First-principles data

## orthorhombic TiVO$_4$ (Cmmm)
HSE06 results
maximum magnitude of the atomic-sphere moment μ(V): 0.82 Bohr magnetons

## monoclinic MgMnCm$_2$O$_6$ (P2$_1$/c)
HSE06 results
largest absolute local magnetic moment on Cm (within atomic spheres): 6.42 Bohr magnetons
maximum magnitude of the atomic-sphere moment μ(Mn): 2.62 Bohr magnetons

## Co5Cr3O16 (Cm)
HSE06 results
maximum magnitude of the atomic-sphere moment μ(Cr): 1.52 Bohr magnetons
maximum magnitude of the atomic-sphere moment μ(Co): 1.27 Bohr magnetons
maximum magnitude of the atomic-sphere moment μ(O): 0.28 Bohr magnetons

## cubic Ba$_4$Ag$_6$F$_{19}$ (I23)
HSE06 results
maximum magnitude of the atomic-sphere moment μ(Ag): 0.52 Bohr magnetons
maximum magnitude of the atomic-sphere moment μ(F): 0.13 Bohr magnetons

## orthorhombic CaCr$_2$O$_4$ (Pmmn)
HSE06 results
maximum magnitude of the atomic-sphere moment μ(Cr): 2.45 Bohr magnetons
observed: CaCr2O4 (Pnma): ordered moment 2.88 μB (for Cr, 1.5 K, neutron powder diffraction)

## trigonal CsTlUBr$_6$ (P$\bar{3}$1c)
HSE06 results
maximum magnitude of the atomic-sphere moment μ(U): 1.95 Bohr magnetons

## trigonal TlMnAsI$_6$ (P312)
HSE06 results
maximum magnitude of the atomic-sphere moment μ(Mn): 4.61 Bohr magnetons

## rhombohedral Tl$_3$In$_3$VBr$_8$ (R$\bar{3}$m)
HSE06 results
maximum magnitude of the atomic-sphere moment μ(V): 2.62 Bohr magnetons

## monoclinic LaMn$_4$Am$_3$O$_{12}$ (Pm)
HSE06 results
maximum magnitude of the atomic-sphere moment μ(Am): 5.43 Bohr magnetons
maximum magnitude of the atomic-sphere moment μ(Mn): 3.33 Bohr magnetons

## Hg2F5 (P-1)
HSE06 results
maximum magnitude of the atomic-sphere moment μ(Hg): 0.33 Bohr magnetons
maximum magnitude of the atomic-sphere moment μ(F): 0.17 Bohr magnetons

## monoclinic NiICl$_4$ (C2/c)
HSE06 results
maximum magnitude of the atomic-sphere moment μ(Ni): 1.61 Bohr magnetons
maximum magnitude of the atomic-sphere moment μ(I): 0.28 Bohr magnetons

## Ca2AlMoO5 (Cc)
HSE06 results
maximum magnitude of the atomic-sphere moment μ(Mo): 1.57 Bohr magnetons

## monoclinic CaIrBr$_6$ (C2/m)
HSE06 results
maximum magnitude of the atomic-sphere moment μ(Ir): 0.60 Bohr magnetons

## triclinic Fe$_2$TiV$_3$(PO$_4$)$_6$ (P1)
HSE06 results
maximum magnitude of the atomic-sphere moment μ(Fe): 3.57 Bohr magnetons
maximum magnitude of the atomic-sphere moment μ(V): 1.52 Bohr magnetons

## monoclinic ZnNbF$_6$ (C2/m)
HSE06 results
maximum magnitude of the atomic-sphere moment μ(Nb): 0.50 Bohr magnetons

## Mn2SnF6 (C2/m)
HSE06 results
maximum magnitude of the atomic-sphere moment μ(Mn): 4.23 Bohr magnetons

## monoclinic Ba$_3$Sn$_2$MoO$_9$ (C2/m)
HSE06 results
maximum magnitude of the atomic-sphere moment μ(Mo): 1.09 Bohr magnetons

## tetragonal Gd$_2$Mo$_2$O$_7$ (I4$_1$/a)
HSE06 results
maximum magnitude of the atomic-sphere moment μ(Gd): 6.86 Bohr magnetons
maximum magnitude of the atomic-sphere moment μ(Mo): 1.13 Bohr magnetons
observed: Gd2Mo2O7 (Fd-3m): ordered moment 0.8 μB (for Mo, 1.7 K, neutron powder diffraction); Gd2Mo2O7 (pyrochlore, Fd-3m): ordered moment 5.7 μB (for Gd, saturation value, neutron diffraction)

## monoclinic Tl$_3$VCl$_6$ (P2$_1$/c)
HSE06 results
maximum magnitude of the atomic-sphere moment μ(V): 1.76 Bohr magnetons

## monoclinic Ca$_2$MnRuO$_6$ (P2$_1$/m)
HSE06 results
maximum magnitude of the atomic-sphere moment μ(Mn): 3.30 Bohr magnetons
maximum magnitude of the atomic-sphere moment μ(Ru): 1.53 Bohr magnetons
maximum magnitude of the atomic-sphere moment μ(O): 0.14 Bohr magnetons

## triclinic CoCr$_2$Ti$_3$(PO$_4$)$_6$ (P1)
HSE06 results
maximum magnitude of the atomic-sphere moment μ(Cr): 3.27 Bohr magnetons
maximum magnitude of the atomic-sphere moment μ(Co): 2.62 Bohr magnetons

## triclinic PdVF$_6$ (P$\bar{1}$)
HSE06 results
maximum magnitude of the atomic-sphere moment μ(Pd): 1.48 Bohr magnetons
maximum magnitude of the atomic-sphere moment μ(V): 0.77 Bohr magnetons

## Rb2BaCr3F12 (R-3m)
HSE06 results
maximum magnitude of the atomic-sphere moment μ(Cr): 2.67 Bohr magnetons

## orthorhombic Fe$_2$(TeO$_3$)$_3$ (Pnma)
HSE06 results
maximum magnitude of the atomic-sphere moment μ(Fe): 3.97 Bohr magnetons
maximum magnitude of the atomic-sphere moment μ(O): 0.12 Bohr magnetons
observed: Fe2(TeO3)3 (phase not stated): ordered moment 4.6 μB (for Fe, helical structure, plane normal along c, neutron diffraction)

## trigonal Li₂UCl₆ (P3̄1m)
HSE06 results
maximum magnitude of the atomic-sphere moment μ(U): 1.88 Bohr magnetons

## Mn2Am3Sb3O14 (R-3m)
HSE06 results
maximum magnitude of the atomic-sphere moment μ(Am): 5.45 Bohr magnetons
maximum magnitude of the atomic-sphere moment μ(Mn): 4.27 Bohr magnetons

## WMoF6 (R-3)
HSE06 results
maximum magnitude of the atomic-sphere moment μ(Mo): 1.73 Bohr magnetons
maximum magnitude of the atomic-sphere moment μ(W): 1.50 Bohr magnetons

## MnF4 (Pnma)
HSE06 results
maximum magnitude of the atomic-sphere moment μ(Mn): 2.38 Bohr magnetons

## monoclinic Sr$_3$Cr$_2$HfO$_9$ (C2)
HSE06 results
maximum magnitude of the atomic-sphere moment μ(Cr): 1.65 Bohr magnetons

## cubic TlHg₂UBr₆ (Fm3̄m)
HSE06 results
maximum magnitude of the atomic-sphere moment μ(U): 1.18 Bohr magnetons

## Bi2FeO(SeO3)2Cl3 (P21/m)
HSE06 results
maximum magnitude of the atomic-sphere moment μ(Fe): 4.02 Bohr magnetons

## monoclinic Na$_3$FeO$_3$ (Cc)
HSE06 results
maximum magnitude of the atomic-sphere moment μ(Fe): 3.73 Bohr magnetons
maximum magnitude of the atomic-sphere moment μ(O): 0.22 Bohr magnetons